1. C8H24Ga2N2 (P21/c): r2SCAN+D4 computed minimum direct band gap 5.578 eV
2. Ba2La2O5 (P21/c), +1.5% biaxial strain in the (001) plane: r²SCAN computed minimum direct band gap 4.304 eV
3. Zn3Be2MgTe6 (P3m1, #156): HSE06 computed minimum direct band gap 2.595 eV, hole conductivity effective mass (directional harmonic mean) 0.353 m_0
4. V2AgScO7 (C2, #5): r²SCAN computed minimum direct band gap 2.234 eV
5. La3AlO6 (R-3), at 9 GPa: B3LYP computed minimum direct band gap 5.965 eV
6. AgNaIn2Te4 (I-4): HSE06 computed minimum direct band gap 1.434 eV
7. manganese aluminum germanide (I4mm, #107): r²SCAN computed minimum direct band gap 0.896 eV
8. La4ScGa3O12 (P-1): HSE06 computed minimum direct band gap 6.182 eV, shear modulus (VRH average) 87.24 GPa, Young's modulus (Voigt–Reuss–Hill average) 224.3 GPa, Voigt-Reuss-Hill Poisson ratio ν_VRH 0.285, polycrystalline longitudinal sound velocity 6.519 km/s, aggregate shear-wave velocity V_S 3.573 km/s
9. SnAsSe (Pnna, #52): B1WC computed minimum direct band gap 2.169 eV
10. HgZn3Se4 (Cm, #8): r²SCAN computed minimum direct band gap 0.976 eV
11. ZrAl2BaO6 (P4/mmm, #123): evGW0@r2SCAN computed minimum direct band gap 3.809 eV
12. Ca3V2O8 (C2/m): evGW@r2SCAN computed minimum direct band gap 7.190 eV [experiment: Ca3V2O8 (R3c): optical gap 3.5 eV (fundamental absorption boundary, optical absorption)]
13. Pb2CaBr6 (R-3m, #166): r2SCAN+rVV10 computed minimum direct band gap 3.027 eV
14. Ga3InTe2Se2 (Cm, #8): rev-vdW-DF2 (remark: doubtful: the gap is so narrow that the bands may be crossed or inverted) computed minimum direct band gap 0.215 eV
15. Cu2KRb3Sb2 (Pm, #6): DD-PBE0 computed minimum direct band gap 1.940 eV
16. TiWO5 (C2/c): PBEsol computed minimum direct band gap 2.335 eV
17. C8H4N2 (P2_1/c, #14): DSH computed minimum direct band gap 5.908 eV
18. hafnium disulphide (P4_2/nmc, #137): HSE06 computed minimum direct band gap 1.569 eV, hole conductivity effective mass (directional harmonic mean) 0.418 m_0
19. Bi2NiRuTi2 (I-42d, #122): TM computed minimum direct band gap 0.588 eV
20. AuK2Rb3Sb2 (R-3m, #166): HSE06 computed minimum direct band gap 1.640 eV, hole conductivity effective mass (directional harmonic mean) 0.864 m_0
21. Sn2ZrS3Se3 (Cm, #8): HSE06+D3(BJ) computed minimum direct band gap 1.355 eV
22. MoLu6O12 (R-3, #148), at the lattice parameters of Sc6MoO12: PBEsol0 computed minimum direct band gap 4.204 eV, shear modulus (VRH average) 95.98 GPa, Young's modulus (Voigt–Reuss–Hill average) 259.0 GPa, c11 425.9 GPa, c12 266.1 GPa, c13 189.8 GPa
23. tetrafluorosilane (C2/c, #15), at the lattice parameters of GeF4: evGW0@PBEsol computed minimum direct band gap 13.62 eV
24. LiVSe2 (R3m), +1.5% biaxial strain in the (0001) plane, other dimensions held: HSE06 computed minimum direct band gap 0.737 eV, hole conductivity effective mass (directional harmonic mean) 1.189 m_0, strain energy E_s 4.567 meV per atom, average in-plane stress (σ_xx + σ_yy)/2 (tensile > 0) 2.865 GPa
25. CdRbCO3F (P-6m2, #187), at the lattice parameters of KCdCO3F: r²SCAN computed minimum direct band gap 2.612 eV [experiment: unstrained CdRbCO3F (P-6m2): optical gap 5.05 eV (powder, diffuse reflectance)]
26. C8H8OSe2 (P-1, #2): HSE06+D3 computed minimum direct band gap 2.707 eV
27. SnGe4S5 (Immm), on the lattice of SnGe4Se5: HSE06 computed minimum direct band gap 0.440 eV
28. BiScO3 (Cc, #9): PBEsol computed minimum direct band gap 2.749 eV
29. GaHg2NaSe3S (Cm, #8): HSE06 computed minimum direct band gap 1.230 eV
30. CuBSSe (Cc), +1.6% biaxial strain in the (100) plane: HSE06 computed minimum direct band gap 2.394 eV, optical transition energy (median) 6.734 eV, strain energy E_s 5.393 meV per atom, average in-plane stress (σ_xx + σ_yy)/2 (tensile > 0) 3.424 GPa
31. Li2TlCl5 (I4mm): HSE06 computed minimum direct band gap 3.388 eV, optical transition energy (median) 10.37 eV
32. Ga2TeSe4 (I4/m, #87), uniaxially strained by +1% along [001]: CAM-B3LYP computed minimum direct band gap 5.020 eV, strain energy E_s 0.537 meV per atom, uniaxial stress (+ tensile, − compressive) 0.735 GPa